Calculated properties

## In2GeTe4 in I-4, tetragonal
r2SCAN+rVV10 results
remark: without LO-TO splitting
maximum zone-center phonon frequency (no LO-TO splitting): 170 cm-1

## C40 VSi2 in P6422
r2SCAN results
elastic shear modulus: 163 GPa
elastic modulus (E): 379 GPa
measured: shear modulus = 142 GPa, Young's modulus = 331 GPa

## LaCaGe2 in Amm2, orthorhombic
r2SCAN results
width of the photon-energy range with indefinite permittivity: 0.00 eV
C*: 1
L* colour parameter: 71
CIELAB red–green component: 1
colour coordinate b*: 0.0
plasma energy (minimum over polarisation directions): 2.15 eV

## In3Pb2Cl7 in Cmc21, orthorhombic, (100) surface plane
r2SCAN results
surface energy γ: 0.04 J/m2

## CaFeO2 in R-3m
r2SCAN+U results
calculated bandgap energy: 2.78 eV

## LiSrGa4 in P-6m2
r2SCAN results
average volume per atom: 20.4 Å3/atom

## Ca2P2Se6 in P21/c, monoclinic
r2SCAN's bands fitted to HSE06's (with spin-orbit coupling) results
energy gap Eg of the band structure used, at the HSE06+SOC level: 3.16 eV

## Mg2CdZnSe4 in I-42m
Boltzmann equation in r2SCAN+rVV10 results
relative coherence contribution to the lattice thermal conductivity at 300 K (BTE, r2SCAN): 1.30 %
r2SCAN Boltzmann-transport lattice thermal conductivity anisotropy (highest/lowest direction) at 300 K: 1.21
r2SCAN BTE phonon thermal conductivity κph in the direction of poorest heat conduction at 300 K: 6.27 W/(m K)
average phonon linewidth-to-frequency ratio at 300 K from the Boltzmann transport equation with r2SCAN: 0.92 %
average lattice thermal conductivity at 300 K (r2SCAN+rVV10): 7.16 W/(m K)

## Rh2SrB2 in I4/mmm, tetragonal, (001) surface plane
r2SCAN results
surface energy γ: 1.12 J/m2

## AuCsTe in Pmma, orthorhombic
rev-vdW-DF2 results
average volume per atom: 39.4 Å3/atom
measured: volume = 39.55 Å³/atom (diffraction)

## Ca4SiO6 in R-3c, rhombohedral
r2SCAN results
LTC in the direction of easiest heat flow at 300 K from the phonon Boltzmann equation at the r2SCAN level: 7.52 W/(m K)

## NiV11O18 in P1
r2SCAN+U results
average volume per atom: 10.1 Å3/atom

## Al2GaMn in P42/mnm, tetragonal, (111) surface plane
r2SCAN results
surface energy γ: 1.42 J/m2

## AgPb4 in Ccce, (010) surface
r2SCAN results
workfunction: 3.73 eV

## AgCu7 in P4/mmm, tetragonal
r2SCAN results
elastic shear modulus: 47 GPa
elastic modulus (E): 129 GPa

## Al10Ru2La in Cmcm, orthorhombic, (010) surface plane
r2SCAN results
surface energy γ: 1.48 J/m2